compound; space group; case; theory; remark; result; observed
As1 Fe2 P1 Sr1; I4mm, no. 107; -; TM; -; atomic volume 17 Å³/atom; -
Ag1 Cu2 Ni1; P4mm, no. 99; -; EAM (force field); -; lowest optical phonon frequency at Γ (imaginary shown as negative) 91.18 cm-1; -
PtSi; C2/m; -; HSE12s; -; atomic volume 16 Å³/atom; PtSi (Pnma): volume = 14.95 Å³/atom (diffraction)
HfCuSi2; P4/nmm; -1.2% biaxial strain in the (001) plane; r2SCAN meta-GGA; -; atomic volume 15 Å³/atom; -
Cu3 Ni2; P-3m1, no. 164; -; DFT-LDA; doubtful: it includes the strain energy of another functional's geometry; heat of formation 0.3 eV/atom; -
ZrHf2SSe5; P3m1; on the lattice of ZrPt2SSe5; r2SCAN+rVV10; doubtful: the gap is so narrow that the bands may be crossed or inverted; calculated energy gap 0.1 eV; -
Ag1 Cd1 Cs1 Se2; Cmme, no. 67; -; r2SCAN meta-GGA; -; "average ε_∞ 4.948; mean long-wavelength refractive index 2.224"; -
1T-HfTe2; P-3m1; -; rVV10; -; DOS within ~0.4 eV of E_F 0.291 states/eV per atom; -
Cu1 In1 Mg1; P4/nmm, no. 129; -; r2SCAN meta-GGA; -; atomic volume 19 Å³/atom; -
Al1 Cu1 Rh1 Sc1; F-43m, no. 216; -; HSE06 hybrid DFT; -; "elastic stiffness coefficient c44 63.01 GPa; Poisson's ratio (Hill) 0.341; longitudinal acoustic velocity (polycrystalline average) 5.543 km/s; polycrystalline transverse sound velocity 2.723 km/s; Debye temperature Θ_D from the average sound velocity 369.1 K"; -
Al3 As1 Ga1 Sb3; Amm2, no. 38; -; HSE06 hybrid DFT; -; "a 4.282 angstrom; lattice parameter b 8.556 angstrom; c-axis lattice parameter 12.09 angstrom; ρ 4.431 g/cm^3; mean NN distance 2.574 angstrom; shortest bond length from Sb to its first coordination sphere 2.624 angstrom"; -
Cd1 Hg3 Se2 Te2; Cmm2, no. 35; -; HSE06 hybrid DFT; -; atomic volume 32 Å³/atom; -
Cd3 Se1 Te2; C2/c, no. 15; -; r2SCAN meta-GGA; -; atomic volume 27 Å³/atom; -
As1 C2 In1 Mo4; P-6m2, no. 187; -; r2SCAN+D3(BJ)-ATM; -; DOS within ~0.2 eV of E_F 0.567 states/eV per atom; -
Ga1 La1 Zn1; Imm2, no. 44; -; r2SCAN meta-GGA; -; heat of formation -0.6 eV/atom; -
Sn2S3Se; Imm2; -; mBEEF; doubtful: it includes the strain energy of another functional's geometry; heat of formation -0.4 eV/atom; -
CuSn2As3; Cc; -; PET-MAD-S 1.6 (machine-learned potential); without LO-TO splitting; highest Γ-point phonon frequency 235 cm-1; -
I4 In1 Na1 Rb2; P2/m, no. 10; +0.75% biaxial strain in the (100) plane; DFT (PBEsol); -; "strain-induced change in total energy 0.218 meV/atom; mean in-plane stress σ_∥ (positive = tensile) 0.110 GPa"; -
Ba1 Mg2 Sb2; I4/mmm, no. 139; -; DFT (PBEsol); -; K_0 37 GPa; -
Al1 In2 N4 Sc1; R-3m, no. 166; +1.2% biaxial strain in the (0001) plane; HSE06+BSE; -; n(589 nm) with excitonic effects 2.864; -
As4 Ge1 Mg2 Pb1; I-4, no. 82; -; SCAN+rVV10; -; atomic volume 26 Å³/atom; -
Hf1 N3 Ti1 V1; Imm2, no. 44; -; TM; -; heat of formation -1.6 eV/atom; -
Mn3PtC; P-4m2; -; MS-B86bl; -; atomic volume 12 Å³/atom; -
Bi1 Ca2 I1; R-3m, no. 166; -; DFT (PBEsol); -; atomic volume 34 Å³/atom; -
Mg2Cd3S5; R3m; +1.5% biaxial strain in the (0001) plane; MS1; -; "strain-induced change in total energy 3.292 meV/atom; mean in-plane stress σ_∥ (positive = tensile) 1.547 GPa"; -
Al1 As2 Ga2 P1; P3m1, no. 156; at 4 GPa; ωB97X; -; calculated E_g (direct) 6.768 eV; -
Cu2 Zn3; P-3m1, no. 164; -; HSE03; -; DOS within ~0.2 eV of E_F 0.318 states/eV per atom; -
As3 Ga2 In1; I-4m2, no. 119; -; r2SCAN meta-GGA; without LO-TO splitting; highest Γ-point phonon frequency 256 cm-1; -
Sn1 V1; R-3m, no. 166; -; DFT-LDA; -; heat of formation 0.3 eV/atom; -
Cs2 F1 Rb1 Te1; P4/mmm, no. 123; -; r2SCAN meta-GGA; -; atomic volume 38 Å³/atom; -
Al3SbSe2; Immm; at 0.5 GPa; MS0; -; DOS within ~0.2 eV of E_F 0.273 states/eV per atom; -
La5 O9 Y1; P31m, no. 157; -; SevenNet-0 (machine-learned potential); -; "arithmetic mean of the Voigt and Reuss shear moduli 28.78 GPa; aggregate Young's modulus Y (VRH) 79.15 GPa; elastic stiffness coefficient c11 171.1 GPa; elastic stiffness coefficient c12 108.3 GPa; elastic stiffness coefficient c13 73.48 GPa; elastic stiffness coefficient c33 125.9 GPa"; -